intermetallic CoCu₅ in P4/mmm
functional: HSE06
total magnetic moment per atom: 0.35 Bohr magnetons per atom

intermetallic Mo₄Al₃ in I4/mmm
functional: PET-OMat-S (machine-learned potential)
formation energy per atom: -0.20 eV/atom

Ni2Ag5 in C2/m
functional: HSE06
volume: 15.6 Å^3/atom

Cs₂PoBrCl₅ in I4mm
functional: r2SCAN+D3(BJ)-ATM
remark: without LO-TO splitting
ω_max(Γ): 279 cm⁻¹

GaBNP in P3m1, -3% biaxial strain in the (10-10) plane
functional: HSE06
calculated direct band gap: 1.449 eV

I2Br in C2
functional: rVV10
calculated energy gap: 0.90 eV

intermetallic Mg₂Sc₂Zr in I4/mmm
functional: HSE06
wavenumber of the lowest-lying optical phonon at the Brillouin zone centre (negative if imaginary): 126.1 cm⁻¹

gamma-titanium aluminide in P4/mmm
functional: HSE06
remark: doubtful: it includes the strain energy of another functional's geometry
formation energy per atom: -0.46 eV/atom
experimental value: formation enthalpy = -72.7 kJ/mol

calcium mercury fluoride (CaHgF₄) in P4/nmm, m/n superlattice, m = 2, n = 2
functional: PBEsol
bulk elastic modulus: 94 GPa

tantalum vanadium silicide (Ta₂VSi₆) in C222
functional: HSE06
calculated energy gap: 0.00 eV

ordered Ge₀.₈Sn₀.₂Te in Immm
functional: PET-OMAD-S (machine-learned potential)
wavenumber of the lowest-lying optical phonon at the Brillouin zone centre (negative if imaginary): -67.38 cm⁻¹

intermetallic Au₄AgSn₃ in Pmm2, uniaxially strained by +2% along [001]
functional: HSE06
calculated energy gap: 0.00 eV

intermetallic Au₇Cu in Fm3̄m
functional: r2SCAN
volume: 16.9 Å^3/atom

Rb2SeSO5 in P1
functional: r2SCAN+rVV10
volume: 20.1 Å^3/atom

Sc2ZnPd in Fm-3m
functional: PET-MAD-S 1.6 (machine-learned potential)
wavenumber of the lowest-lying optical phonon at the Brillouin zone centre (negative if imaginary): 73.07 cm⁻¹

Ga₂Se₂Te in I4₁md, uniaxially strained by -1% along [001]
functional: r2SCAN
a-axis lattice constant: 7.354 Å
unit-cell edge length c: 10.71 Å
ρ_calc: 4.871 g/cm^3
mean NN distance: 2.450 Å
shortest Se–neighbor distance in the first coordination shell: 2.419 Å
d_max from Se to its first coordination shell: 2.473 Å
experimental value: unstrained Ga2Se2Te (I41md): a = 7.261, c = 10.72 Å (diffraction)